First-principles data

- Ca2VInAl2S8 in P-42m: LDA largest atomic spin magnetic moment 1.752 μ_B
- In4Al2N3As3 in P3m1: mBEEF DOS within ~0.4 eV of E_F 0.104 states/eV per atom
- Sc2Sb in P4/nmm: HSE03 calculated electronic band gap 0.00 eV
- Ag9Pd in P4/m: r²SCAN formation energy from the elements -0.03 eV/atom
- gamma-MoNi3: HSE V/N 11.4 Å³ per atom; vs observed: volume 11.90 Å³/atom (diffraction)
- Al8As3Sb5 in R3m, pressure: 8 GPa: r²SCAN effective mass of electrons 0.35 m_e
- TiSiC2 in P63mc: GGA-PBEsol effective mass of electrons 0.36 m_e
- MgCoGe in P4/nmm: vdW-DF2 V/N 16.6 Å³ per atom
- SnC in P63mc, ε_[11-20] = +1.6%, uniaxial: SevenNet-0 (machine-learned potential) V/N 16.5 Å³ per atom
- zinc-blende CdS, ε_[110] = +3%, uniaxial: HSE V/N 25.7 Å³ per atom; vs observed: unstrained CdS (F-43m): volume 24.81 Å³/atom (diffraction)
- beta-NaFeO2-type ZnGeN2, ε_[100] = +0.75%, uniaxial: r²SCAN longest N bond length in the first coordination shell 2.050 Å, mean ε_trans -0.184 %
- ZrV2S4 in Cm: MACE-MPA-0 (machine-learned potential) V/N 17.4 Å³ per atom
- Hf2TaV3C4 in P-3m1: HSE V/N 12.5 Å³ per atom
- Sr2PtIn3Ga4 in P-4m2: HISS (remark: doubtful) DOS within ~0.2 eV of E_F 0.278 states/eV per atom
- SnP2 in Pa-3: SevenNet-0 (machine-learned potential) lowest zone-center optical phonon frequency (negative if imaginary) 55.21 cm⁻¹
- RbK2Tl3I6 in C2/m: HSE a 8.809 Å, length of lattice vector b 15.24 Å, cell length c 8.810 Å, volumetric mass density 4.581 g cm⁻³, average nearest-neighbor distance ⟨d_NN⟩ 3.550 Å, conventional unit cell angle β 109.5 degrees